HSE06 run on tetragonal silver indium gallium sulfide (Ag2InGaS4) [I-42m] finished: calculated minimum direct band gap = 1.560 eV
r2SCAN run on hexagonal SnCu intermetallic [P6/mmm] finished: calculated density = 7.912 g/cm^3, average nearest-neighbor distance ⟨d_NN⟩ = 2.715 angstrom, lattice parameter along the a axis = 5.375 angstrom, c-axis lattice parameter = 4.585 angstrom, shortest interatomic distance involving Sn = 2.688 angstrom
LDA run on hexagonal manganese gallium oxide (MnGaO3) [P6_3/mmc], in the NiGaO3 lattice finished: magnetic moment = 0.80 μB/atom
r2SCAN+rVV10 run on orthorhombic magnesium aluminum gallium oxide (MgAlGaO4) [Cmc2_1] finished: calculated VBM–CBM gap = 4.72 eV
HSE06 run on orthorhombic Pb4SiGe3 [Pmm2] finished: cell volume per atom = 30.3 A^3/atom
PET-OMat-S (machine-learned potential) run on tetragonal Hg3S2Se [P-4m2] finished: minimum optical phonon frequency ω_min at the Γ point (imaginary modes negative) = 20.32 1/cm
PET-MAD-S 1.6+D3(BJ) (machine-learned potential) run on trigonal TeSbI [P3m1] finished: ΔE_f = -0.40 eV/atom [observed: TeSbI (C2/m): formation enthalpy = -55.9 kJ/mol (at 298 K, by electromotive force measurements)]
PET-OMAD-S (machine-learned potential) run on monoclinic In2BiSbS4 [P2/m] finished: minimum optical phonon frequency ω_min at the Γ point (imaginary modes negative) = 17.75 1/cm
HSE06 run on tetragonal potassium cadmium tin sulfide (K2CdSnS4) [I-4], under an applied pressure of 2 GPa finished: calculated minimum direct band gap = 2.804 eV
PBEsol on HSE06 bands+SOC run on SiGe [P-6m2], +1% biaxial strain in the (0001) plane (remark: doubtful) finished: directionally averaged hole mobility at 300 K = 3505 cm² V⁻¹ s⁻¹, mean mobility of holes parallel to the strained plane at 300 K = 4405 cm² V⁻¹ s⁻¹
r2SCAN run on tetragonal Fe2Ni3Pt intermetallic [P4/mmm] finished: compression modulus = 206 GPa
rev-vdW-DF2 run on 3R-MoTe2, under an applied pressure of 3 GPa finished: cell volume per atom = 24.1 A^3/atom [observed: MoTe2 (P63/mmc) at ambient pressure: volume = 24.96 Å³/atom (diffraction)]